## Sr2Pd3ZnGe4 (space group P-4m2)
PBEsol results
remark: without LO-TO splitting
maximum zone-center phonon frequency (no LO-TO splitting): 208 cm^-1

## V3WCN2 (space group Imm2), biaxial ε_∥ = +1.2%, (010) plane
r2SCAN results
maximum first-shell bond length around nitrogen: 2.146 Å
strain component in the direction normal to (010): -0.421 %

## tetragonal CHN, at 0.5 GPa
HSE06+D3 results
calculated E_gap: 8.22 eV

## KRhSe2 (space group R-3m)
PBEsol results
second-order elastic constant C33: 67.37 GPa
second-order elastic constant C44: 28.69 GPa
Poisson's ratio (Voigt–Reuss–Hill average): 0.276
aggregate compressional wave velocity V_P: 4.205 km s⁻¹
shear sound speed (polycrystalline): 2.341 km s⁻¹
Debye temperature from elastic constants: 275.7 K

## Nb2CoIr (space group Pmn21)
LDA results
DOS near E_F (about ±0.2 eV): 0.647 states/eV per atom

## Ba2MnAl2O6 (space group R-3m)
LDA results
highest spin moment of any atom: 4.173 μB

## WOs2Ga (space group P4/mmm)
r2SCAN results
crystal density: 18.29 g cm⁻³
avg. NN distance r_NN: 2.637 Å
unit-cell edge length a: 3.011 Å
lattice parameter c: 6.352 Å
Os-site bond length averaged over the 14 nearest neighbours: 2.832 Å

## VFeAs2 (space group Pmc21)
HSE06 results
mean atomic volume: 15.2 Å³/atom

## Sn6S2PoTe3 (space group C2/m)
SOGGA results
mean atomic volume: 28.3 Å³/atom

## Rh2Pt4In7Sn (space group Pm)
r2SCAN+SOC results
DOS near E_F (about ±0.4 eV): 0.468 states/eV per atom

## Mg6TiSe8 (space group Fm-3m)
PBEsol+U results
remark: without LO-TO splitting
maximum zone-center phonon frequency (no LO-TO splitting): 326 cm^-1

## MnCoGe (space group P63/mmc), -1.5% uniaxial strain along [11-20]
HSE06 results
net magnetization: 1.56 μB per atom
expt.: MnCoGe (hexagonal Ni2In-type, P63/mmc): saturation moment per atom = 0.9267 μB (literature measurement)

## Ta5Au7 (space group C2/m), fixed V5Au7 cell
r2SCAN results
avg. NN distance r_NN: 2.812 Å
Ta-site bond length averaged over the 12 nearest neighbours: 2.848 Å

## MgPb3S4 (space group C2/m), ε_biax = +2% in the (001) plane, all other strains zero
rSCAN results
harmonic mean of the directional hole effective masses: 0.272 mₑ

## BaZnIn6 (space group P4/mmm)
HSE06 results
formation energy per atom: -0.27 eV/atom

## TiSn3S6Se2 (space group R-3m)
TASK results
harmonic mean of the directional hole effective masses: 0.855 mₑ
median energy of optical transitions: 5.162 eV

## Mg4Co2NiZn (space group R-3m)
HSE03 results
net magnetization: 0.42 μB per atom

## ordered Si0.375Ge0.625 (space group R3m)
B3PW91 results
calculated E_gap: 1.46 eV

## PtPd3Ni2Si3 (space group Amm2), biaxial ε_∥ = +1.5%, (001) plane
revTPSS results
DOS near E_F (about ±0.2 eV): 0.249 states/eV per atom

## A15 Nb3Al (space group Pm-3n), -1.5% uniaxial strain along [001]
HISS results
DOS near E_F (about ±0.2 eV): 0.834 states/eV per atom
E_strain: -3.441 meV/atom
applied uniaxial stress (σ > 0 for tension): 0.392 GPa

## MoAgCl6 (space group R-3), uniaxial [1-100] strain of -1%
PBEsol results
net magnetization: 0.12 μB per atom

## Hf2Si (space group P-62m)
BEEF-vdW results
formation energy per atom: -0.66 eV/atom
expt.: Hf2Si (I4/mcm): formation enthalpy = -190 kJ/mol (298 K)

## Hg3BeS4 (space group Amm2)
PBEsol results
remark: without LO-TO splitting
maximum zone-center phonon frequency (no LO-TO splitting): 487 cm^-1

## Au2CdSiTe4 (space group I-42m)
PBEsol results
bulk modulus B_0: 55 GPa

## Ba6Re2N6O (space group R-3), biaxial ε_∥ = +1.6%, (0001) plane
PBEsol results
remark: doubtful
DOS near E_F (about ±0.4 eV): 0.503 states/eV per atom

## TcPt3O6 (space group Cmmm), -3% biaxial strain in the (010) plane
HSE06 results
mean atomic volume: 10.8 Å³/atom

## YZn3Al2 (space group Cmmm)
PET-OMat-S (machine-learned potential) results
bulk modulus B_0: 76 GPa

## In4NPSb2 (space group R3m), biaxial ε_∥ = +3%, (0001) plane
r2SCAN results
unit-cell edge length a: 4.363 Å
lattice parameter c: 41.67 Å
crystal density: 5.423 g cm⁻³
avg. NN distance r_NN: 2.527 Å
shortest N–neighbor distance in the first coordination shell: 2.153 Å
maximum first-shell bond length around nitrogen: 2.153 Å

## ordered Pt3In0.5Al0.5 (space group P4/mmm)
PBEsol results
DOS near E_F (about ±0.2 eV): 0.714 states/eV per atom
VRH shear modulus G: 82.67 GPa
Young's modulus (Voigt–Reuss–Hill average): 222.4 GPa
second-order elastic constant C11: 314.3 GPa
second-order elastic constant C12: 208.7 GPa
second-order elastic constant C13: 195.8 GPa

## VW3O8 (space group Immm), -3.6% uniaxial strain along [001], other dimensions held
HSE06 results
net magnetization: 0.08 μB per atom

## ZnInGaSe2Te2 (space group C2)
PBEsol results
unit-cell edge length a: 8.206 Å
b-axis length: 11.32 Å
lattice parameter c: 5.926 Å
crystal density: 5.537 g cm⁻³
avg. NN distance r_NN: 2.522 Å
lattice parameter β (conventional cell): 133.8 deg

## V3Fe2 (space group C2/m)
HSE06 results
formation energy per atom: 0.36 eV/atom